At the PBE level, orthorhombic V₂AuAl₄ (Cmcm) shows a formation energy per atom of -0.17 eV atom⁻¹.
According to MACE-MPA-0 (machine-learned potential), trigonal LaLuO₃ (P3m1) (+1.2% biaxial strain in the (0001) plane) has a mean atomic volume of 14.8 A^3/atom.
According to PBEsol, BaZnOS (Cmcm) has a mean atomic volume of 19.0 A^3/atom. Measurements on it find a volume of 19.47 Å³/atom (240 K, diffraction).
According to PET-MAD-S 1.6 (machine-learned potential), Cs2SnI6 (Fm-3m) (+1.5% biaxial strain in the (001) plane) (remark: without LO-TO splitting) has an ω_max(Γ) of 161 cm-1.
At the rev-vdW-DF2 level, orthorhombic InB₇N₈ (Cmm2) shows a lattice parameter along the a axis of 5.327 angstrom, a length of lattice vector b of 12.81 angstrom, a c of 4.582 angstrom, a mass density of 3.213 g/cm3 and a mean nearest-neighbor separation of 1.495 angstrom.
At the HSE06 level, monoclinic LuScTaNbO₈ (P2) (+4.5% biaxial strain in the (010) plane) shows a computed band-gap energy of 4.80 eV.
At the PBE level, InGa3Al2N6 (Cm) shows a mh* (harmonic average over directions) of 0.590 m_e.
According to PBE, orthorhombic GeTiO₄ (Cmmm) has a formation energy per atom of -2.30 eV atom⁻¹.
At the r²SCAN+D3(BJ)-ATM level, tetragonal Li₄AsH (I4₁/a) (-2.25% uniaxial strain along [001], other dimensions held) shows a total (electronic + ionic) dielectric constant of 19.5.
At the PET-OMat-S (machine-learned potential) level, rhombohedral Sb₂Ga₃N₅ (R3m) shows a C11 of 224.0 GPa, a C12 of 86.68 GPa, a C13 of 14.95 GPa, a C33 of 70.96 GPa and a C44 of -58.06 GPa.
According to PBEsol, tetragonal YScInN₃ (I4mm) (+2% biaxial strain in the (100) plane, other dimensions held) (remark: without LO-TO splitting) has an ω_max(Γ) of 551 cm-1.
According to HSE06, trigonal MoSTe (P3̄m1) (+3% biaxial strain in the (0001) plane, other dimensions held) has a computed band-gap energy of 0.35 eV.
At the r2SCAN level, tetragonal Pb₂ZrSnO₆ (P4mm) shows a CBM effective mass of 0.35 m_e.
At the r2SCAN level, monoclinic Ba₂BiVO₆ (Pm) (remark: doubtful: it includes the strain energy of another functional's geometry) shows a formation energy per atom of -2.33 eV atom⁻¹.
According to PET-MAD-S 1.6 (machine-learned potential), monoclinic Se (C2/m) (remark: doubtful: it relaxed to a cell whose proportions differ from the given one's by over 8%) has a mean atomic volume of 23.3 A^3/atom. Experiment gives Se (P21/c) a volume of 29.81 Å³/atom (299 K, diffraction).
According to PBEsol, Bi2WO6 (Cmce) has a mean atomic volume of 13.4 A^3/atom. When Bi2WO6 (Pca21) is measured, the volume is 13.53 Å³/atom (296 K, diffraction).
At the revPBE+D3(BJ) level, orthorhombic ordered In₀.₄Al₀.₆P₀.₄As₀.₆ (Imm2) (on the lattice of Ga2Al3P2As3) shows a mh* (harmonic average over directions) of 0.261 m_e.
According to PBE, orthorhombic MnFe₂PdNi₈ (Pmmm) has an average DOS within approximately ±0.4 eV of the Fermi level of 0.802 states/eV per atom, a spin polarization near EF of -32.94 % and a maximum local spin moment of 3.153 μ_B.
According to PBE+D3(BJ), HfZrS4 (P-3m1) (on the lattice of HfTiS4) has a mean nearest-neighbor separation of 2.517 angstrom and a ⟨dNN⟩ (Zr site, 6-fold coordination) of 2.524 angstrom.
According to PBE, hexagonal ScNbS₄ (P6̄m2) (remark: doubtful: it includes the strain energy of another functional's geometry) has a formation energy per atom of -1.07 eV atom⁻¹.
At the r2SCAN level, monoclinic NbTi₂Si₂Ge (P2/m) shows an average DOS within approximately ±0.2 eV of the Fermi level of 0.458 states/eV per atom.
At the vdW-DF-cx level, trigonal VSSe (P3̄m1) shows an electronic DOS g(EF) of 0.568 states/eV per atom, a spin polarization near EF of -10.83 % and a maximum local spin moment of 0.636 μ_B.
According to PBE0, CuAu-ordered GaAs₀.₅Sb₀.₅ (-1.2% biaxial strain in the (001) plane) has a computed band-gap energy of 1.16 eV. As measured, unstrained GaAs0.5Sb0.5 (alloy, F-43m) has a band gap of 0.81 eV.
According to Stillinger-Weber (force field), orthorhombic Cd₂HgS₂Se (Imm2) has a Hill-averaged shear modulus GH of 32.00 GPa, a polycrystalline Young's modulus (Hill) of 81.35 GPa, a ν_VRH of 0.271, a longitudinal sound speed in the polycrystalline material of 4.093 km s⁻¹, an aggregate shear-wave velocity VS of 2.294 km s⁻¹ and a Debye temperature from elastic constants of 257.0 K.
At the LDA+SOC level, hexagonal Ag₆GaSb (P6̄m2) (remark: doubtful: it includes the strain energy of another functional's geometry) shows a formation energy per atom of 0.08 eV atom⁻¹.
At the PBEsol level, Ag3CuNi2Sn2 (Pm) (+2% uniaxial strain along [001]) shows a mean atomic volume of 15.6 A^3/atom.
At the vdW-DF-C09 level, h-BN (P6₃/mmc) (-2% uniaxial strain along [1-100]) shows an E_strain of 9.695 meV atom⁻¹ and a uniaxial stress (+ tensile, − compressive) of -18.19 GPa.
According to optB88-vdW, trigonal TaWN₂ (P3m1) has an average DOS within approximately ±0.2 eV of the Fermi level of 0.634 states/eV per atom.
According to PBEsol, cubic ReO₃ (+1.5% biaxial strain in the (110) plane, other dimensions held) (remark: without LO-TO splitting) has an ω_max(Γ) of 679 cm-1.
According to vdW-DF-cx, monoclinic ordered BaI₀.₂₅Cl₁.₇₅ (Pm) has a formation energy per atom of -2.87 eV atom⁻¹.
According to rigid-ion Morse (force field), rutile GeO₂ (P4₂/mnm) (+0.5% biaxial strain in the (001) plane) has an E_strain of 0.721 meV atom⁻¹ and a half-trace of the in-plane stress tensor (compression negative) of 2.428 GPa.
At the PBE level, Ca2V2O5 (Pbam) (remark: not the ground state) shows a lattice parameter along the a axis of 5.297 angstrom, a length of lattice vector b of 10.44 angstrom, a c of 3.884 angstrom, a mass density of 4.050 g/cm3, a mean nearest-neighbor separation of 2.029 angstrom and a minimum first-shell distance around O of 1.928 angstrom.